Calculated properties

LDA gives GaBi (P4/nmm) (remark: doubtful) a density of states within about 0.2 eV of the Fermi level of 0.240 states/eV per atom.

GGA-PBEsol predicts that the (10-10) Nb2AlC MAX phase surface (t_film = 8.0 Å) has a density of states within about 0.2 eV of the Fermi level of 0.641 states/eV per atom.

GGA-PBE gives the (0001) surface of Na3As-type Rb3As (P63/mmc) (21.8 Å film) (remark: doubtful) a density of states within about 0.2 eV of the Fermi level of 0.130 states/eV per atom.

GGA-PBE predicts that a neutral Ge vacancy in GeSiO4 (Cmmm) (24-atom simulation cell) has a calculated gap between filled and empty levels of 0.000 eV.

GGA-PBEsol gives the (010) surface of PdNiGeSi (P21/m) (3.4 Å film) a surface energy of 1.57 J/m2.

Experimentally, ZrN (Fm-3m) has a = 4.6 Å (fcc). GGA-PBEsol predicts that rock-salt ZrN has a lattice constant a of 4.551 Å.

Experiment gives MoTe2 (P63/mmc) a band gap of 0.88 eV (2H, 300 K, infrared measurement at ambient conditions). HSE06@PBE predicts that 2H-MoTe2 (P63/mmc) has a calculated band gap of 1.06 eV.

GGA-PBEsol predicts that the (100) surface of HfZrO4 (P21) (5.0 Å film) has a calculated smallest direct gap of 3.565 eV.